DFT results

titanium triselenide (TiSe$_{3}$) [Cmcm] by r2SCAN+D3(BJ) => volume 21.9 Å^3/atom
In$_{2}$GaBSb$_{2}$P$_{2}$ [Pmm2] by r2SCAN+SOC => volume 24.3 Å^3/atom
NbWMoS$_{6}$ [Cm] by HSE06+D3(BJ) => volume 17.0 Å^3/atom
ZnAl6SiN8 [P-42m] by PET-MAD-S 1.6 (machine-learned potential) => volume 10.4 Å^3/atom
La2Hf2O7 [C2/m] by r²SCAN => volume 18.1 Å^3/atom
rocksalt indium monoselenide, biaxial ε$_{∥}$ = +2.25%, (001) plane by r²SCAN (remark: doubtful: the k-mesh, or the interpolation on it, may be too coarse) => volume 25.7 Å^3/atom
MgCdSn$_{2}$As$_{4}$ [I$\bar{4}$] by PBEsol => volume 27.7 Å^3/atom
Hf$_{3}$Se [Cmcm] by SevenNet-0 (machine-learned potential) (remark: doubtful: it relaxed to a cell whose proportions differ from the given one's by over 8%) => volume 20.9 Å^3/atom
MgLa$_{2}$SnO$_{6}$ [R$\bar{3}$] by PBEsol => volume 12.8 Å^3/atom
barium pyroarsenate (Ba$_{2}$As$_{2}$O$_{7}$) [Imma] by PBEsol => volume 13.1 Å^3/atom
ZrNbGa [I4/mmm] by r²SCAN => volume 18.9 Å^3/atom
MgSO4 [I-4], -1% uniaxial strain along [001] by B1WC => volume 17.6 Å^3/atom; vs experiment: unstrained MgSO4 (Pnma): volume 11.35 Å³/atom (diffraction)